{"formula": "LaThN2I", "sg": "P2_1/m", "xc": "HSE06 hybrid DFT", "a-axis lattice constant [Å]": 7.559, "unit-cell parameter b [Å]": 4.292, "lattice constant c [Å]": 8.324, "D_calc [g cm⁻³]": 6.714, "mean nearest-neighbor separation [Å]": 2.551, "lattice parameter β (conventional cell) [deg]": 105.6}
{"formula": "Mg4SnS3Se2", "sg": "Imm2", "xc": "DFT-LDA", "remark": "doubtful: it includes the strain energy of another functional's geometry", "E_form [eV atom⁻¹]": -1.15}
{"formula": "AuSnSb2", "sg": "Cmmm", "case": "under 1 GPa pressure", "xc": "r2SCAN meta-GGA", "wavenumber of the lowest-lying optical phonon at the Brillouin zone centre (negative if imaginary) [1/cm]": 49.99}
{"formula": "Sn3Ge2Si3", "sg": "P3m1", "xc": "DFT (PBEsol)", "atomic volume [A^3/atom]": 25.7}
{"formula": "SrGaH5", "sg": "P2_1", "xc": "DFT (PBEsol)", "E_form [eV atom⁻¹]": -0.27}
{"formula": "La2O3", "sg": "R-3", "xc": "DFT-LDA", "E_form [eV atom⁻¹]": -3.68, "measured": "La2O3 (A): formation enthalpy -1791.6 kJ/mol (298 K)"}
{"formula": "Al3InSe4", "sg": "Pm-3m", "case": "uniaxial [110] strain of +1.6%, laterally clamped", "xc": "DFT (PBEsol)", "mean nearest-neighbor separation [Å]": 2.762, "smallest first-neighbour distance of aluminum [Å]": 2.762, "longest Al bond length in the first coordination shell [Å]": 2.784}
{"formula": "Li3SbSe3S", "sg": "Cm", "xc": "HSE06 hybrid DFT", "a-axis lattice constant [Å]": 8.308, "unit-cell parameter b [Å]": 8.337, "lattice constant c [Å]": 6.980, "D_calc [g cm⁻³]": 3.501, "mean nearest-neighbor separation [Å]": 2.436, "lattice parameter β (conventional cell) [deg]": 126.1}
{"formula": "MgBiSe2Br", "sg": "C2/m", "xc": "DFT (PBEsol)", "wavenumber of the lowest-lying optical phonon at the Brillouin zone centre (negative if imaginary) [1/cm]": 37.00, "⟨ε∞⟩": 8.627, "orientation-averaged phonon thermal conductivity at room temperature [W/m·K]": 1.196, "lattice thermal conductivity (κxx + κyy + κzz)/3 at room temperature with one isotope per element [W/m·K]": 1.206, "direction-averaged n(0)": 2.937}
{"formula": "YAlO3", "sg": "P3m1", "case": "-3% biaxial strain in the (0001) plane, other dimensions held", "xc": "DFT (PBEsol)", "ΔE vs. the undeformed cell [meV per atom]": 28.98, "average in-plane stress (σxx + σyy)/2 (tensile > 0) [GPa]": -13.78}
{"formula": "thiogallate-type CdAl2S4", "xc": "vdW-DF3-opt2", "atomic volume [A^3/atom]": 22.4, "measured": "volume 22.82 Å³/atom (diffraction)"}
{"formula": "Rb2BaPtO4", "sg": "I-4m2", "xc": "OFR2", "atomic volume [A^3/atom]": 18.2}